BiFeO4 (Cmmm); r2SCAN meta-GGA; density of states within about 0.4 eV of the Fermi level: 0.124 states/eV per atom; spin polarisation near the Fermi level: 64.38 %; largest spin moment on one atom: 4.051 μB
Mg2Ge2AsP3 (C2); HSE06 hybrid DFT; calculated band gap: 2.05 eV
Sb2S2Se (R-3m), -0.75% biaxial strain parallel to (0001); HSE06+D3; volume: 25.1 Å³/atom
Cd2SrH6 (P-31m); DFT (PBEsol); energy of formation: 0.02 eV/atom
Zn4CdSSe4 (I-4m2); DFT-LDA; hole mass (harmonic mean over directions): 0.204 m_e
Ag4Sr (I4/mmm); WC; calculated band gap: 0.00 eV
Pb2MnSc3 (P-3m1); TM; density of states within about 0.4 eV of the Fermi level: 0.916 states/eV per atom; spin polarisation near the Fermi level: -43.62 %; largest spin moment on one atom: 3.402 μB
AlLiSe2 (P-4m2); r2SCAN meta-GGA; volume: 22.8 Å³/atom
SnIn4S3 (I4/mmm), lattice parameters set to In4GeS3 values; HSE06 hybrid DFT; calculated band gap: 0.00 eV
AgNaY2S4 (Pm); r2SCAN meta-GGA; mean distance from Ag to its 5 nearest neighbours: 2.823 Å; mean distance from Na to its 5 nearest neighbours: 2.936 Å
CoRhBaAs2 (I-4m2); PET-OMat-S (machine-learned potential); bulk modulus: 62 GPa
MoCaBa2O6 (C2/m); HSE06 hybrid DFT (remark: without LO-TO splitting); top optical phonon: 820 cm-1; vs lab value: MoCaBa2O6 (Fm-3m): highest zone-centre phonon 802 cm⁻¹ (powder, Raman)